| formula | symmetry | case | functional | result | measured |
|---|---|---|---|---|---|
| tungsten(VI) oxide | P21/c | - | r2SCAN+rVV10 | atomic volume 12.7 A^3/atom | WO3 (P4/nmm): volume 13.83 Å³/atom (diffraction) |
| Be2GaAsTe2 | Imm2 | - | r2SCAN+rVV10 | formation energy from the elements -0.43 eV atom⁻¹ | - |
| CsBa4Pt4Au | Cm | - | PBE | mass density 8.36 g/cc; energy above the convex hull of competing phases 45 meV per atom; atomization energy per atom 4.01 eV atom⁻¹; DOS(EF) 0.31 per eV per atom | - |
| KWO3 | Pm-3m | (100) surface | r2SCAN | γ_surf 1.12 J/m^2 | - |
| ThSiO4 | I41/amd | - | r2SCAN+rVV10 | conduction-band density of states effective mass 2.41 m₀; minimum directional electron effective mass 1.66 m₀; effective electron mass mn* in the direction of largest mass 3.08 m₀; vertical energy gap from the conduction band edge to the next band up 0.26 eV; DOS effective mass md* for holes 6.37 m₀; effective hole mass mh* along the direction of smallest mass 1.10 m₀ | - |
| BiAlTeO6 | P312 | (0001) surface | r2SCAN+rVV10 | ionization energy calculated with the slab's functional 5.25 eV; electron affinity calculated with the slab's functional 2.15 eV | - |
| ThTcRuP2 | I-4m2 | - | r2SCAN | atomic volume 16.9 A^3/atom | - |
| Rh3Se8 | R-3 | (10-11) surface | learned potential, on a structure that it relaxed and DFT didn't | H adsorption energy from a machine-learned potential (structure relaxed with the same potential) -0.40 eV; S adsorption energy from a machine-learned potential (structure relaxed with the same potential) -0.14 eV; hydrogen adsorption energy minus sulfur adsorption energy with structures relaxed and evaluated by a machine-learning potential -0.26 eV | - |
| Li4TaN3 | Ibca | - | r2SCAN | total magnetic moment per atom 0.00 μB/atom | - |
| Si: the Si(001) surface with 1 B and 3 Ge added, and 1 Si removed, structure 0b4522 | - | - | PBEsol | total energy change from the initial state -1.98 eV | - |
| Pd8In2Po | P4/mmm | - | r2SCAN | mass density 11.22 g/cc; energy above the convex hull of competing phases 12 meV per atom; atomization energy per atom 4.03 eV atom⁻¹; DOS(EF) 0.28 per eV per atom | - |
| ScPdSb | P4/nmm | - | r2SCAN+rVV10 | formation energy from the elements -1.01 eV atom⁻¹ | - |